DFT results

Compound & Space group & Functional & Mean atomic volume [Å³/atom] & lab value \\
\hline
FOTi & #123 & r²SCAN+rVV10 & 10.6 & - \\
CsPbO(CO3) & P1 & r²SCAN & 17.6 & - \\
ClLi$_{7}$N$_{2}$ & #15 & r²SCAN & 11.6 & - \\
CdO$_{4}$V$_{2}$ & #70 & r²SCAN & 11.7 & CdO4V2 (Fd-3m): volume = 11.74 Å³/atom (diffraction) \\
KBa2CuO2Cl3 & P4/mmm & r²SCAN & 23.2 & - \\
InMn$_{2}$NaS$_{4}$ & #164 & r²SCAN & 21.2 & - \\
ordered Cs$_{0.25}$Li$_{0.75}$Cl & #190 & r²SCAN & 29.6 & - \\
CrCoGe & P-62m & GGA-PBE & 13.0 & CrCoGe (P63/mmc): volume = 12.43 Å³/atom (300 K, diffraction) \\